Simulation summary

The point defect Mg_{Sb} (site 3 of 3) in BiSb₃S₂Te₄ [Cm, monoclinic] (1 in 9) was studied in PBE+D3(BJ), where its lattice parameter a equals 7.168 angstrom, its lattice parameter b equals 4.137 angstrom, its c equals 19.48 angstrom, its mean dopant–neighbour distance over the 3 closest atoms equals 2.563 angstrom and its volume change per atom equals -1.451 %.
Within HSE06 hybrid DFT, the point defect S_{As} (3-fold site) in a sheet of As₂Te₃ (12.5% S) (remark: doubtful: a missing or small moment may come from starting with too little spin, or none) is found to have a theoretical occupied-unoccupied gap of 0.000 eV, a net spin magnetic moment per cell of 0.000 Bohr magnetons and a largest atomic spin magnetic moment of 0.000 Bohr magnetons.
Within HSE06@PBE, the Bi₂Sb₂Se₃Te₃ (0 1 0) surface [Cm, monoclinic] (4.2 Å film) is found to have a theoretical band gap of 2.4 eV.
As measured, bulk GaN (cubic, F-43m) has a band gap of 3.3 eV. The (110) surface of zinc-blende GaN [F-43m] (9.5 Å film) was studied in DFT (PBE), where its theoretical band gap equals 1.7 eV.
Within PET-OMat-S (machine-learned potential), BaFeNiAl₉ [P6̄m2, hexagonal] is found to have a bulk modulus B of 80 GPa.
Ta₂NbSi₆ [C222, orthorhombic] was studied in DFT (PBE), where its minimum optical phonon frequency ω_min at the Γ point (imaginary modes negative) equals 114.0 cm-1.
Within PBE+D3(BJ), BiSb5Te5Se [P3m1] is found to have an atomic volume of 31 Å³ per atom.
the FeSi-type RhSn (0 0 1) surface (10.2 Å film) was studied in optB88-vdW, where its work function Φ equals 4.6 eV.
The neutral point defect Va_{Ge} in Ge₃N₄ [I4̄3d, cubic] (28-atom cell, Ge-rich) was studied in SevenNet-0 (machine-learned potential), where its E_f equals 8.3 eV.
the NaCuO₂ (1 0 0) surface [C2/m, monoclinic] (8.6 Å film) was studied in MACE-MPA-0 (machine-learned potential), where its surface energy equals 0.3 J/m².
Within DFT (PBEsol), the GaAlSb₂ (1 0 0) surface [P4̄m2, tetragonal] (10.9 Å film) is found to have an electron affinity of 4.2 eV.
the K₂RhF₆ (101̄0) surface [P3̄m1, trigonal] (9.9 Å film) was studied in DFT (PBEsol), where its surface energy equals 0.2 J/m².
Al₂SbAs [P4̄m2, tetragonal] was studied in PBE0@PBE, where its theoretical band gap equals 1.9 eV.
the GaTaC₂ (112̄0) surface [R3m, rhombohedral] (3.4 Å film) was studied in DFT (PBE), where its theoretical band gap equals 0.8 eV.
The (11-20) surface of CuInSSe [P3m1] (4.0 Å film) was studied in MS2, where its ionisation energy equals 5.1 eV.
the BaCr₂As₂ (1 0 1) surface [I4/mmm, tetragonal] (3.8 Å film) was studied in DFT (PBEsol) (remark: not the ground state), where its D(E) averaged from about 0.2 eV below to about 0.2 eV above E_F equals 0.399 states/eV per atom.
Within LAK, Ge₃Hf₃N₈ [C2, monoclinic] is found to have a CBM effective mass of 0.59 m0.
The point defect Ta_{Hf} in C15 HfV₂ [Fd3̄m, cubic] (1 in 8) was studied in DFT-LDA (remark: doubtful: it includes the strain energy of another functional's geometry), where its energy of substitution equals -0.3 eV.
A neutral Ti vacancy in Ti2WMoAl12 [I4/mmm] (32-atom cell) was studied in DFT (PBEsol), where its average displacement of first-nearest-neighbor atoms away from the defect site equals -0.017 angstrom and its largest host-atom relaxation distance equals 0.125 angstrom.
Within MACE-MPA-0 (machine-learned potential), BeGePAs [R3m, rhombohedral] is found to have an E_form of -0.1 eV/atom.
Within r2SCAN meta-GGA, the In₃PAsSb (1 0 0) surface [Imm2, orthorhombic] (6.5 Å film) is found to have an electron affinity of 4.4 eV.
Al₂NP [P3m1, trigonal] was studied in DFT (PBE), where its E_form equals -0.7 eV/atom.
Within HSE06@PBE, In₅GaSe₄S₂ [Cm, monoclinic] is found to have a theoretical band gap of 1.2 eV.
the A-type Lu₂O₃ (0001) surface (5.7 Å film) was studied in DFT (PBEsol), where its ionisation energy equals 6.4 eV.
the MnFe₆ (0 0 1) surface [C2/m, monoclinic] (11.3 Å film) was studied in DFT (PBE) (remark: doubtful), where its net spin moment equals 1.3 Bohr magnetons per atom.
InGaSSe [R3m] was studied in PBE+D3(BJ), where its atomic volume equals 25 Å³ per atom.
the Ta₂NbC₃ (0 0 1) surface [I4/mmm, tetragonal] (20.2 Å film) was studied in DFT (PBEsol) (remark: doubtful: it includes the strain energy of another functional's geometry), where its surface energy equals 1.7 J/m².
Within SevenNet-l3i5 (machine-learned potential), ScAl₃Ga₄O₁₂ [R3, rhombohedral] is found to have a polycrystalline shear wave velocity of 4.269 km/s and a Debye temperature from elastic constants of 664.2 K.
Experiment gives V2O5 (Pmmn) an electron affinity of 6.46 eV. Within PBE+D3(BJ), a two-dimensional structure of alpha-V₂O₅ [Pmmn, orthorhombic] (2 layers) is found to have an electron affinity of 6.9 eV.
the MoB (1 1 0) surface [I4₁/amd, tetragonal] (5.5 Å film) was studied in DFT-LDA, where its D(E) averaged from about 0.4 eV below to about 0.4 eV above E_F equals 0.559 states/eV per atom.
the CrRuCuIn (1 1 0) surface [P4mm, tetragonal] (4.5 Å film) was studied in PET-OMat-S (machine-learned potential) (remark: not the ground state; doubtful: the cells may differ in a second way, such as a distortion that only some of them made, so their differences needn't come from the stated change), where its surface energy equals 1.1 J/m².
In the lab, S (Fddd) shows a Young's modulus of 19.5 GPa and a Debye temperature of 188 K (with the velocities taken at room temperature, from ultrasonic velocities, on a single crystal). In the lab, S (amorphous, glassy) shows a shear modulus of 2.1 GPa (273 K) and a Poisson's ratio of 0.379 (273 K). S [C2] was studied in vdW-DF-cx (remark: doubtful: it relaxed to a cell whose proportions differ from the given one's by over 8%), where its isotropic shear modulus μ (Hill approximation) equals 13.39 GPa, its E_Hill equals 34.20 GPa, its Poisson's ratio (Voigt–Reuss–Hill average) equals 0.277, its v_L (polycrystal) equals 4.157 km/s, its polycrystalline shear wave velocity equals 2.309 km/s and its Debye temperature from elastic constants equals 276.7 K.